{"compound": "Mg", "space_group": "Fm-3m", "system": "Au substituting for Mg, 1 in 27", "method": "DFT-r2SCAN", "density of states within about 0.4 eV of the Fermi level [states/eV per atom]": 0.430}
{"compound": "W2Ta3", "space_group": "Fmmm", "system": "neutral W vacancy, 35-atom cell", "method": "DFT-r2SCAN", "mean outward shift of the defect site's first shell of neighbours [Å]": -0.032, "largest shift of a host atom [Å]": 0.120}
{"compound": "Ag3LiCd2", "space_group": "P-3m1", "method": "MS2", "remark": "doubtful: it includes the strain energy of another functional's geometry", "energy of mixing from AgCd and AgLi in the Pm-3m structure [meV/atom]": -28.23}
{"compound": "PdTeSe", "space_group": "P3m1", "system": "(112̄0) surface plane, 9.8 Å slab", "method": "r²SCAN+rVV10", "remark": "doubtful: it includes the strain energy of another functional's geometry", "surface energy [J/m²]": 0.79}
{"compound": "In", "system": "(0001) film, about 14 Å thick, with Ag for the outermost In", "method": "DFT-PBE", "work function [eV]": 4.19}
{"compound": "HfCo₂Si₂", "space_group": "I4/mmm", "system": "(100) surface plane, 3.7 Å slab", "method": "DFT-PBEsol", "computed band gap [eV]": 0.00}
{"compound": "MnTe₂", "space_group": "Pa3̄", "system": "(001) surface plane, 6.3 Å slab", "method": "DFT-PBE", "work function [eV]": 4.33}
{"compound": "GaInLi₂Cs₄Cl₁₂", "space_group": "I4/mmm", "method": "PET-OMat-S (machine-learned potential)", "remark": "doubtful: the cell and its end members may not have kept one structure", "energy of mixing from Cs2LiInCl6 and Cs2LiGaCl6 in the P4/mmm structure [meV/atom]": -1.441}
{"compound": "Ga₂In₃AlSe₆", "system": "free-standing 2D crystal", "method": "PET-OMat-S+D3(BJ) (machine-learned potential)", "formation energy [eV per atom]": -0.48}
{"compound": "hcp Cu", "space_group": "P63/mmc", "system": "(0001) surface, 12.3 Å film", "method": "DFT-PBEsol", "mean distance to the nearest neighbour [Å]": 2.523, "distance between the film's outermost nuclei [Å]": 10.30, "shortest distance between two atoms [Å]": 2.520}
{"compound": "Cd₅Se₂Te₃", "space_group": "I4̄m2", "system": "substitutional Sb impurity at the Cd site (next to 4 Te), 10% Sb doping", "method": "DFT-PBE", "computed widest gap near the Fermi level [eV]": 0.431, "computed gap between filled and empty levels [eV]": 0.000, "observed": "undoped CdSe0.4Te0.6 (alloy): band gap 1.32 eV (minimum of gap versus composition)"}
{"compound": "ZrNCl", "system": "substitutional Br impurity at the Cl site in a sheet, substitution level 1/8", "method": "HSE06@PBE", "computed widest gap near the Fermi level [eV]": 3.143, "computed gap between filled and empty levels [eV]": 3.143}
{"compound": "Si5Ge3", "space_group": "P-43m", "method": "DFT-PBEsol", "transverse speed of sound in a polycrystal [km/s]": 4.032, "elastic Debye temperature [K]": 480.8}
{"compound": "In₂PSb", "space_group": "R3̄m", "system": "(112̄0) surface plane, 6.0 Å slab", "method": "DFT-PBE", "surface energy [J/m²]": 0.48}
{"compound": "Al₅PAs₄", "space_group": "Cm", "method": "HSE06@PBE", "computed smallest direct gap [eV]": 2.620}
{"compound": "SrCaF₄", "space_group": "R3̄m", "system": "(112̄0) surface plane, 7.9 Å slab", "method": "PBE+D3(BJ)", "surface energy [J/m²]": 0.82}
{"compound": "SnSi₃", "space_group": "Fmm2", "method": "DFT-PBEsol", "lattice constant a [Å]": 4.020, "lattice constant b [Å]": 9.611, "lattice constant c [Å]": 10.16}
{"compound": "GaAl₂In₃N₆", "space_group": "P31m", "method": "DFT-PBE", "volume [Å³ per atom]": 13.5}
{"compound": "MoWSe₄", "space_group": "P6̄m2", "system": "neutral antisite Se on the Mo sublattice, in-plane strain: -1.2% biaxial, plane: (0001), cell size: 24 atoms, μi = μi(pure element)", "method": "r²SCAN+rVV10", "remark": "doubtful: it includes the strain energy of another functional's geometry", "formation energy [eV]": 6.06}
{"compound": "Ti2MoSi6", "space_group": "C222", "system": "(001) surface, 19.4 Å film", "method": "DFT-r2SCAN", "mean distance to the nearest neighbour [Å]": 2.541, "distance between the film's outermost nuclei [Å]": 17.40, "shortest distance between two atoms [Å]": 2.523}
{"compound": "In₄TeSe₂S", "space_group": "Cm", "system": "free-standing 2D crystal, 2-layer stack", "method": "PET-OMAD-S+D3(BJ) (machine-learned potential)", "cleavage energy [J/m²]": 0.50}
{"compound": "CaMnAsBi", "space_group": "I-4m2", "system": "Fe substituting for Mn, under +3% of biaxial strain in the (001) plane (on the ordered crystal's own axes), 1 in 10", "method": "DFT-HSE06", "remark": "doubtful: the k-mesh, or the interpolation on it, may be too coarse", "net spin moment of the cell [μB]": 1}
{"compound": "Mn2NiO3", "space_group": "P-3m1", "method": "DFT-PBE", "lattice constant a [Å]": 3.121, "lattice constant c [Å]": 7.290}
{"compound": "BeLiP", "space_group": "P4/nmm", "system": "(100) surface plane, 3.6 Å slab", "method": "DFT-PBE", "computed smallest direct gap [eV]": 1.837}
{"compound": "4H-SiC", "method": "HSE06@PBE", "computed smallest direct gap [eV]": 4.407, "observed": "SiC (3C, F-43m): smallest direct gap 6.0 eV (298 K)"}
{"compound": "TiSnSrBaO₆", "space_group": "Pmm2", "method": "SevenNet-l3i5 (machine-learned potential)", "formation energy [eV per atom]": -2.65}
{"compound": "In₃NPSb", "space_group": "P3m1", "system": "(112̄0) surface plane, 4.0 Å slab", "method": "DFT-PBEsol", "surface energy [J/m²]": 0.29}
{"compound": "Ga₃CuCo", "space_group": "P3m1", "system": "(112̄0) surface plane, 6.2 Å slab", "method": "DFT-PBE", "work function [eV]": 4.58}
{"compound": "Al₃ScC₃", "space_group": "P6₃/mmc", "system": "substitutional Sn impurity at the Al site (4-fold site), substitution level 1/24", "method": "DFT-PBE", "lattice constant a [Å]": 3.371, "lattice constant c [Å]": 16.86, "mean distance from the doped site to its 4 nearest neighbours [Å]": 2.183, "change in volume per atom [%]": 1.082}
{"compound": "ZrHf₃O₈", "space_group": "Pmm2", "system": "substitutional F impurity at the O site (site 2 of 6), substitution level 1/16", "method": "AM05", "remark": "doubtful", "net spin moment of the cell [μB]": 0.001, "largest spin moment on one atom [μB]": 0.001}
{"compound": "O3-NaRhO2", "space_group": "R-3m", "system": "neutral Rh-on-Na antisite, under -3% of biaxial strain in the (0001) plane, 28-atom cell", "method": "DFT-r2SCAN", "computed widest gap near the Fermi level [eV]": 1.305, "computed gap between filled and empty levels [eV]": 1.305, "observed": "undoped NaRhO2 (R-3m): band gap 1.8 eV (298 K, UV-vis diffuse reflectance)"}
{"compound": "NbW2Mo3", "space_group": "Amm2", "system": "(010) surface, 4.5 Å film", "method": "DFT-PBEsol", "computed band gap [eV]": 0.00}